First-principles data

Task: estimate the rMS-RPBEl result for W2Fe3Si (P63/mmc) (spins parallel).
Answer: maximum atom-resolved spin moment 1.669 μB

Q: What does GGA-PBEsol give for LaIr2 (Fd-3m)?
A: The mean atomic volume is 19 A^3/atom.
In experiments on LaIr2 (Fd-3m), the volume is 18.92 Å³/atom (diffraction).

Task: estimate the GGA-PBEsol result for Ti2FeIr2PdZn2 (P-4m2).
Answer: elastic stiffness coefficient c33 269.4 GPa, elastic stiffness coefficient c44 122.1 GPa, polycrystalline Poisson's ratio ν (Hill average) 0.325, polycrystalline longitudinal elastic wave velocity vl 5.317 km/s, shear sound speed (polycrystalline) 2.707 km/s and θD from elastic constants 379.2 K

Task: estimate the r2SCANh result for Cd2Zn4SSe5 (Cm).
Answer: calculated energy band gap 2.1 eV

Q: What does r²SCAN give for CuNbO3 (P2_1/c) (+2% biaxial strain in the (001) plane)?
A: The lattice constant a is 5.755 Å, the lattice parameter b is 5.228 Å, the lattice constant c is 7.507 Å, the density is 6.042 g/cm^3, the mean nearest-neighbour distance is 1.933 Å and the shortest O–neighbor distance in the first coordination shell is 1.911 Å.

Q: What does GGA-PBEsol give for CsSrCO3F (P-6m2) (-3% biaxial strain in the (11-20) plane, other dimensions held)?
A: The me* is 0.51 m_e.

Task: estimate the revM06 result for chalcopyrite-type ZnGeP2.
Answer: calculated lowest direct band-gap energy E_dir 3.305 eV
When it is measured, the smallest direct gap is 2.34 eV (300 K, reflectance spectra).

Q: What does PBEsol+D3(BJ) give for In5As3S3 (Pmm2) (remark: doubtful: the gap is so narrow that the bands may be inverted)?
A: The me* is 0.06 m_e.